DFT results

## Mg2HfZrRh4 in No. 123
PET-MAD-S 1.6 (machine-learned potential) results
volume: 15.9 Å³/atom

## NiAl3 in Pmmm
EAM (force field) results
remark: doubtful: it relaxed to a cell whose proportions differ from the given one's by over 8%
volume: 15.4 Å³/atom

## A15 Nb3Si in Pm-3n, +0.5% uniaxial strain along [110]
DFT-PBEsol results
volume: 16.2 Å³/atom
measured: unstrained Nb3Si (Pm-3m): volume 18.79 Å³/atom (diffraction)

## Hf3As4 in I-43d
DFT-HSE06 results
volume: 19.0 Å³/atom

## Mo2RhNi in No. 139
DFT-r2SCAN results
volume: 13.7 Å³/atom

## Co2SiGe2 in No. 164
DFT-HSE06 results
volume: 12.6 Å³/atom

## wurtzite BeO
MS2 results
volume: 6.8 Å³/atom
measured: volume 6.90 Å³/atom (diffraction)

## Ti2RuMoN4 in No. 187
PET-OMAD-S (machine-learned potential) results
volume: 9.6 Å³/atom

## B4N3P in No. 8
r²SCAN-L results
volume: 7.3 Å³/atom

## KCN in No. 59
DFT-HSE06 results
volume: 23.1 Å³/atom

## W2C in No. 140
DFT-HSE06 results
volume: 11.8 Å³/atom

## coesite (SiO2), -0.5% biaxial strain in the (010) plane
Vashishta (force field) results
volume: 11.7 Å³/atom
measured: unstrained SiO2 (C2/c): volume 11.45 Å³/atom (diffraction)

## LaPdP in No. 187
DFT-PBEsol results
volume: 20.4 Å³/atom

## V2Ni2GeSi in No. 99
MACE-MPA-0 (machine-learned potential) results
volume: 12.5 Å³/atom

## KNaLiVS4 in I-4
DFT-PBEsol results
volume: 23.4 Å³/atom

## LiLa2CuO2S2 in No. 115, -1.6% biaxial strain in the (100) plane
SevenNet-0 (machine-learned potential) results
volume: 16.9 Å³/atom

## Cu2ZnGeSeS3 in No. 8
DFT-PBEsol results
volume: 18.9 Å³/atom

## Ba4As2ClBr in No. 10
HSE12s results
volume: 38.0 Å³/atom

## H2P2ZrO6 in P-3
r²SCAN+D3(BJ) results
volume: 12.4 Å³/atom
measured: H2P2ZrO6 (P-3m1): volume 12.89 Å³/atom (diffraction)

## In2Al2N3As in No. 35, at 3 GPa
DFT-r2SCAN results
volume: 15.1 Å³/atom

## W4Cu in No. 139
EAM (force field) results
remark: doubtful: it relaxed to a cell whose proportions differ from the given one's by over 8%
volume: 15.4 Å³/atom

## TiNiSb in F-43m
DFT-r2SCAN results
volume: 17.2 Å³/atom
measured: volume 16.87 Å³/atom (diffraction)

## In4Bi in No. 164, -0.8% uniaxial strain along [1-100]
DFT-PBEsol results
volume: 26.9 Å³/atom

## HgPb3Se3Te in No. 160
optPBE-vdW results
volume: 33.3 Å³/atom